CdHgTe3Zn (space group #156); DFT (PBEsol); C44: 14.46 GPa; Hill-averaged Poisson ratio: 0.336; longitudinal acoustic velocity (polycrystalline average): 3.166 km/s; vt (polycrystal): 1.573 km/s; Debye temperature (elastic): 165.5 K
Cd4SSe2Te (space group #111); Stillinger-Weber (force field); C44: 33.69 GPa; maximum zone-centre phonon frequency ω_max of the modelled cell: 341.0 cm^-1; Hill-averaged Poisson ratio: 0.263; longitudinal acoustic velocity (polycrystalline average): 4.040 km/s; vt (polycrystal): 2.291 km/s; Debye temperature (elastic): 248.5 K
Al3As4GaIn4Sb4 (space group #160); PET-MAD-S 1.6 (machine-learned potential); C44: 22.47 GPa; maximum zone-centre phonon frequency ω_max of the modelled cell: 346.8 cm^-1; ΔH_mix relative to InGaAsSb (R3m) and InAlAsSb (R3m): 1.087 meV per atom
CoNiSi3V (space group #160); PET-OMat-S (machine-learned potential); C44: 69.84 GPa
CdMg5Se6 (space group #156); SevenNet-0 (machine-learned potential); C44: 16.51 GPa
WSiC2 (space group R3m); PET-OMat-S (machine-learned potential); C44: 67.54 GPa
selenium (Se) (space group #152); PBE+D3(BJ); C44: 36.22 GPa; Hill-averaged Poisson ratio: 0.224 [measured: C44 = 18.3 GPa (single crystal), Poisson's ratio = 0.27 (trigonal, isotropic value calculated from elastic data)]
Al5GaN6 (space group #157); SevenNet-l3i5 (machine-learned potential); C44: 103.0 GPa; Hill-averaged Poisson ratio: 0.257; hardness (Vickers, empirical estimate): 16.80 GPa; longitudinal acoustic velocity (polycrystalline average): 9.592 km/s; vt (polycrystal): 5.485 km/s; Debye temperature (elastic): 820.8 K